[DFT-LDA] Ga3InN2As2(11-20) slab in No. 160, 9.1 Å film (remark: doubtful: it includes the strain energy of another functional's geometry): surface formation energy = 0.10 J m-2
[BEEF-vdW] NbSrNO2 in No. 99, lanthanum incorporated on the strontium sublattice (LaSr), 1 in 8: substitutional energy = -0.54 eV
[DFT (PBEsol)] Cu6Ni4RhCo3 in No. 6: formation energy per atom = 0.05 eV per atom
[MACE-MPA-0 (machine-learned potential)] NiAsO4 in No. 109: atomic volume = 9.7 Å³/atom
[r2SCAN meta-GGA] Fe2Ce5B6 in No. 166: unit-cell parameter a = 5.386 Å, cell parameter along the c axis = 20.90 Å
[r2SCAN meta-GGA] AlY3N(110) slab in No. 63, 6.8 Å film: mean nearest-neighbour (NN) spacing = 2.426 Å, geometric slab thickness excluding atomic radii = 5.931 Å, smallest interatomic separation = 2.222 Å
[HSE06 hybrid DFT] Al2AuPtCa(100) slab in No. 129, 6.4 Å film (remark: doubtful): work function = 3.93 eV
[BEEF-vdW] Mo2WNb in No. 225, neutral niobium-site vacancy (VNb), 32-atom cell: N(E) within ~0.4 eV of EF = 0.669 states/eV per atom
[DFT (PBEsol)] Sn3Ge3S2Te4 in Cm, Sb substituting for Te (next to 5 Ge and 1 Sn), 6.25% Sb: unit-cell parameter a = 21.80 Å, b lattice parameter = 4.261 Å, cell parameter along the c axis = 7.251 Å, doped-site bond distance d_avg, averaged over the 6 nearest neighbours = 2.923 Å, atomic volume change ΔΩ/Ω0 = 0.423 %
[DFT (PBEsol)] La7YCo3 in P3, neutral Y-on-La antisite (site 3 of 3), 33-atom cell: N(E) within ~0.4 eV of EF = 1.177 states/eV per atom
[DFT (PBEsol)] AlZn7 in No. 187, cadmium incorporated on the zinc sublattice (CdZn) (site 3 of 3), 1 in 21: N(E) within ~0.4 eV of EF = 0.224 states/eV per atom
[PBEsol+DMFT] SnVO4 in No. 109: largest long-lived d-shell local moment in the paramagnetic state = 0.998 μB, largest instantaneous d-electron local moment = 1.527 μB
[HSE06+D3(BJ)] Sn4GeSe10 in No. 164, vanadium incorporated on the tin sublattice (site 2 of 2), 1 in 12: calculated highest occupied to lowest unoccupied eigenvalue gap = 0.000 eV
[HSE06 hybrid DFT] UCrO4 in P21/c, (001) surface, 5.3 Å film (remark: doubtful): calculated Eg = 2.90 eV
[r2SCAN meta-GGA] AuZr8(100) slab in No. 139, 14.3 Å film: N(E) within ~0.2 eV of EF = 1.184 states/eV per atom
[r2SCAN meta-GGA] MoTi3C4 in No. 139: formation energy per atom = -0.84 eV per atom
[HSE06 hybrid DFT] kesterite-type ZnCu2GeS4, iridium incorporated on the germanium sublattice (IrGe), 1 in 4: calculated largest gap near EF = 0.319 eV, calculated highest occupied to lowest unoccupied eigenvalue gap = 0.000 eV; vs measured: undoped ZnCu2GeS4 (I-4): band gap 2.07 eV (300 K, optical transmission)
[DFT (PBEsol)] PbSn2Te3 in Immm, (100) surface, 6.7 Å film: surface formation energy = 0.46 J m-2
[DFT (PBEsol)] In5P2Sb3, (010) film, about 9 Å thick (on the ordered crystal's own axes), with Al for the outermost In: work function = 4.54 eV
[r2SCAN+rVV10] Ge3Si2C(11-20) slab in No. 156, 9.2 Å film: IP = 4.67 eV
[HSE06 hybrid DFT] RuB2 in Pmmn (remark: doubtful: it includes the strain energy of another functional's geometry): formation energy per atom = -0.39 eV per atom
[r2SCAN+SOC] Al4Ga3N3As4 in No. 44, silicon incorporated on the arsenic sublattice (SiAs) (site 2 of 4), 25% Si (remark: doubtful): N(E) within ~0.4 eV of EF = 0.143 states/eV per atom
[vdW-DF2] V3CaO8 in No. 12 (remark: doubtful: it includes the strain energy of another functional's geometry): formation energy per atom = -2.87 eV per atom
[HSE06 hybrid DFT] PdCrAs(001) slab in No. 62, 7.5 Å film (remark: doubtful: the result may have an error that comes from the set-up or the analysis): maximum local spin moment = 3.618 μB
[r2SCAN meta-GGA] Mo5Nb4 in No. 164, neutral molybdenum-site vacancy (VMo) (next to 8 Nb), 36-atom cell: mean outward NN displacement Δr around the defect = -0.051 Å, greatest distance moved by any host atom = 0.066 Å
[DFT-LDA] YKSiS4 in No. 4, hafnium incorporated on the yttrium sublattice (HfY), 1 in 4 (remark: doubtful: it includes the strain energy of another functional's geometry): substitutional energy = 2.54 eV
[HSE06 hybrid DFT] HfCs2BrI5 in No. 107, strontium incorporated on the cesium sublattice (SrCs), 1 in 8 (remark: doubtful: the k-mesh, or the interpolation on it, may be too coarse): calculated largest gap near EF = 3.077 eV
[r2SCAN meta-GGA] TlSe-type GaInTe2, manganese incorporated on the indium sublattice (MnIn), 1 in 8 (remark: doubtful: the cell's symmetry or starting geometry may have kept it from a lower structure): substitutional energy = 1.27 eV
[HSE06 hybrid DFT] Cd3Mg2Se2Te3 in No. 8, neutral lithium interstitial defect (Li_i), 30-atom cell: calculated largest gap near EF = 1.800 eV, calculated highest occupied to lowest unoccupied eigenvalue gap = 0.000 eV
[HSE06 hybrid DFT] Pd4Sc3Mg2, (0001)-oriented film, about 9 Å thick (on the ordered crystal's own axes), with Hf for the outermost Sc: work function = 2.97 eV
[MACE-MPA-0 (machine-learned potential)] PtSr2I(001) slab in No. 11, 9.0 Å film: surface formation energy = 0.09 J m-2
[PET-MAD-S 1.6 (machine-learned potential)] Sn2Si5 in No. 12: bulk modulus = 69 GPa